Calculated properties

| formula | space group | case | method | remark | result | observed |
|---|---|---|---|---|---|---|
| t-ZrO2 | - | - | MS1 | - | theoretical E_g (direct) 4.669 eV | ZrO2 (tetragonal, P42/nmc): smallest direct gap 5.87 eV (film, nanostructure, 5 nm layers in Al2O3 nanolaminate, Al2O3 absorption subtracted, optical transmission and reflection) |
| HfAuCu4 | F-43m | - | PET-MAD-S 1.6 (machine-learned potential) | without LO-TO splitting | highest optical phonon frequency at Γ 349 cm-1 | - |
| ZnIn2Se4 | R3m | +2% biaxial strain in the (0001) plane | SevenNet-0+D3(BJ) (machine-learned potential) | - | mean atomic volume 27.0 Å3/atom | unstrained ZnIn2Se4 (I-4): volume 26.60 Å³/atom (diffraction) |
| In3Ag2Co2Sb3 | P3m1 | - | r2SCAN | - | calculated density 8.140 g/cm3; nearest-neighbor distance averaged over all atoms 2.670 Å; cell parameter a 4.200 Å; cell length c 13.94 Å; average distance from the Ag site to its 8 nearest neighbors 2.924 Å | - |
| HfTaNbWSi2 | Ama2 | - | SCAN+rVV10 | doubtful: it includes the strain energy of another functional's geometry | formation energy from the elements -0.48 eV per atom | - |
| LaCuAuGe2 | I-4m2 | - | vdW-DF-cx | - | formation energy from the elements -0.57 eV per atom | - |
| Nb4CrMn3 | P4/mmm | - | PET-OMat-S (machine-learned potential) | - | mean atomic volume 14.6 Å3/atom | - |
| RbHg2GaTe4 | I222 | - | rSCAN | doubtful: it includes the strain energy of another functional's geometry | formation energy from the elements -0.53 eV per atom | - |
| Ta3MoN2 | P3m1 | - | r2SCAN | - | cell parameter a 3.069 Å; cell length c 9.628 Å; calculated density 14.10 g/cm3; nearest-neighbor distance averaged over all atoms 2.156 Å | - |
| Zr4CrCN4 | I4mm | - | SevenNet-l3i5 (machine-learned potential) | - | mean atomic volume 12.0 Å3/atom | - |
| TaZrC2 | C2/m | - | PET-MAD-S 1.6 (machine-learned potential) | - | mean atomic volume 12.0 Å3/atom | - |
| SnCd2HgS4 | I-42m | - | LDA | - | directional harmonic mean hole mass ⟨1/m_h*⟩⁻¹ 0.983 m0 | - |
| orthorhombic PdSi | - | - | r2SCAN | - | bulk modulus B_0 163 GPa | - |
| NiAl3 | Pmmm | -0.8% biaxial strain in the (010) plane | EAM (force field) | - | strain energy 0.598 meV atom⁻¹; average in-plane normal stress (+ tensile, − compressive) -0.916 GPa | - |
| B5P2AsSb2 | P1 | P1 order with 56% unlike pairs | r2SCAN | - | CBM effective mass 0.29 m0 | - |
| PdIr3Ge2 | P-6m2 | - | r²SCAN+rVV10 | - | near-Fermi-level density of states (DOS, window half-width ≈ 0.2 eV) 0.408 states/eV per atom | - |
| B2SbAs | Cm | +3% uniaxial strain along [100], other dimensions held | PBEsol | - | directional harmonic mean hole mass ⟨1/m_h*⟩⁻¹ 0.288 m0; applied uniaxial stress (σ > 0 for tension) 7.441 GPa | - |
| CaFeRhP2 | F222 | F222 order | PBEsol+DMFT | - | largest long-lived d-shell local moment in the paramagnetic state 0.389 μB; largest unscreened (instantaneous) d-shell local moment 1.719 μB; quasiparticle mass enhancement 1.322 | - |
| Hf2Pt3SSe9 | Cm | - | rMS-RPBEl | - | theoretical band gap 0.69 eV | - |
| FePd4Au | Pmmm | spins parallel | PBEsol | - | mean atomic volume 14.6 Å3/atom | - |
| LaMnSbO6 | P312 | +2% biaxial strain in the (0001) plane, other dimensions held | PET-OMat-S (machine-learned potential) | - | strain energy 11.49 meV atom⁻¹; average in-plane normal stress (+ tensile, − compressive) 6.458 GPa | - |
| ordered HgS0.4Te0.6 | I-4m2 | - | Stillinger-Weber (force field) | - | single-crystal elastic constant C44 20.93 GPa; Voigt-Reuss-Hill Poisson ratio ν_VRH 0.352; polycrystalline P-wave velocity 2.983 km s⁻¹; aggregate shear-wave velocity V_S 1.425 km s⁻¹; Debye temperature from elastic constants 153.6 K | - |
| Co2Pt2Ni3 | Cm | - | BEEF-vdW | doubtful: it includes the strain energy of another functional's geometry | formation energy from the elements -0.06 eV per atom | - |
| Cd3BeSeTe3 | P3m1 | - | GW (G0W0 from HSE06) | - | theoretical E_g (direct) 1.821 eV | - |